First-principles data

formula; space group; system; experiment; theory; remark; result
zinc-blende CdS (110) surface; F-43m; film thickness 18.8 Å; bulk CdS (sphalerite, F-43m): band gap = 2.4 eV; PBE0@PBE; -; theoretical lowest direct band-gap energy E_dir 2.859 eV
rock-salt CHf (110) surface; Fm-3m; film thickness 6.5 Å; CHf (Fm-3m): work function = 4.63 eV; LDA; -; work function 3.62 eV
ordered Hf0.5Ti0.5N (010) surface; Pmmn; film thickness 8.7 Å; -; LDA; -; work function 2.57 eV
In4Ga2P3As3; Cm; neutral Ga-on-In antisite (site 3 of 4), 36-atom cell, from the pure elements; -; r2SCAN; -; E_form -0.21 eV
ordered Si0.5Sn0.5 (010) surface; Amm2; 8.4 Å thick hydrogen-passivated film; -; LDA; -; ionization potential (IP) 4.63 eV
ordered Sr0.5Ca0.5O (11-20) surface; P-6m2; film thickness 6.8 Å; -; PBE+D3(BJ); doubtful: it includes the strain energy of another functional's geometry; specific surface energy 1.30 J/m²
FeNi3; Cmmm; Cu substitutional on Ni (next to 2 Fe and 10 Ni), dopant: Cu, 16.7%; -; WC; -; "electronic DOS in a window of about ±0.4 eV centered on the Fermi energy 0.975 states/eV per atom; electron spin polarization in an energy window around E_F -58.80 %; net spin magnetisation per cell 8.271 μB; maximum local spin moment 2.711 μB"
CrSn2; -; thin film exposing the (0001) face, thickness ~7 Å, W replacing the outermost Cr atoms; -; PBE; -; net spin moment 0.51 μ_B/atom
NaCl-type GdSb (001) surface; -; film thickness 15.3 Å; -; LDA; -; specific surface energy 0.71 J/m²
GaPt (001) surface; P213; film thickness 7.5 Å; -; vdW-DF; doubtful: it includes the strain energy of another functional's geometry; specific surface energy 0.86 J/m²
Ba2BiTaO6; C2/m; (010) surface, 6.0 Å film; -; SevenNet-l3i5 (machine-learned potential); -; specific surface energy 0.45 J/m²
Pt2Si; P-62m; -; -; PBEsol; -; electronic DOS in a window of about ±0.4 eV centered on the Fermi energy 0.216 states/eV per atom
As2In3N; P3m1; neutral In interstitial, 24-atom cell, μ_i = μ_i(pure element); -; PET-OMAD-S (machine-learned potential); -; E_form 1.11 eV
AlCl3; -; neutral Al vacancy in a sheet, 32-atom supercell; -; r2SCAN; -; "height difference Δz between the highest and lowest atoms 3.868 Å; average nearest-neighbor outward relaxation at the defect site -0.003 Å; greatest distance moved by any host atom 0.732 Å"
CoRu3Si8; Pm-3m; -; -; LDA; -; "mass density 5.812 g/cc; ⟨d_NN⟩ 2.308 Å; lattice parameter a 5.514 Å; average nearest-neighbor distance around Co (CN = 8) 2.267 Å; average nearest-neighbor distance around Ru (CN = 8) 2.430 Å"
zinc-blende AlAs (110) surface; F-43m; film thickness 16.2 Å; -; PBE; -; "⟨d_NN⟩ 2.470 Å; slab thickness d between the centres of the outermost atoms 14.66 Å; shortest interatomic distance 2.447 Å"
loellingite As2Fe; -; Ge substitutional on As, 1 out of 16; -; PBEsol; -; "lattice parameter a 5.284 Å; unit cell dimension b 5.924 Å; unit-cell parameter c 2.842 Å; average of the 4 shortest interatomic distances from the doping site 2.426 Å; change in average atomic volume 0.269 %"
brucite MgH2O2; P-3m1; sheet, 1 layer; -; r²SCAN+D3(BJ); -; conduction band minimum below the vacuum level 0.71 eV
antifluorite Na2O (111) surface; -; film thickness 16.0 Å; -; LDA; -; ionization potential (IP) 3.40 eV
Ag5CuSn6; R-3; -; -; PBEsol; -; electronic DOS in a window of about ±0.4 eV centered on the Fermi energy 0.368 states/eV per atom
CdS3Zn2 (100) surface; I-4m2; film thickness 3.9 Å; -; PBE; -; conduction band minimum below the vacuum level 3.61 eV
ZrPtS2Se2; Pm; sheet, 1 layer; -; LDA; doubtful; ionization potential (IP) 6.06 eV
AlGa2B3N3As3; P-62m; -; -; GW (G₀W₀@PBE); -; theoretical band-gap energy 0.74 eV
Ag3As2Ca3P; P-6; -; -; WC; -; theoretical band-gap energy 0.00 eV
ordered KO3Br0.5Cl0.5; R3m; -; -; r2SCAN; -; static ε_r 5.9
ordered NbTe1.5S0.5; -; free-standing 2D crystal; -; PBEsol; -; E_f -0.60 eV/atom
MnNa6Te4; P63mc; -; a = 10.14, c = 7.748 Å; PBEsol; -; "lattice parameter a 9.977 Å; unit-cell parameter c 7.578 Å"
YNbO4; P2/c; neutral Y-on-Nb antisite, 24-atom cell, from the pure elements; -; PBE; -; E_form 3.70 eV
CHfN2Nb2; P-3m1; Si substitutional on C, 1 out of 4; -; PBEsol; -; "lattice parameter a 3.190 Å; unit-cell parameter c 7.827 Å; average of the 6 shortest interatomic distances from the doping site 2.454 Å; change in average atomic volume 4.781 %"
ClCoI; -; free-standing 2D crystal; -; PBE; -; work function 4.96 eV
ordered In0.5Ga0.5S0.5Se0.5; P63mc; -; -; PBE+D3(BJ); -; effective mass of electrons 0.12 m₀
PTe2Ti2; R-3m; free-standing 2D crystal, thickness of 2 layers; -; optB88-vdW; -; cleavage energy 0.39 J/m²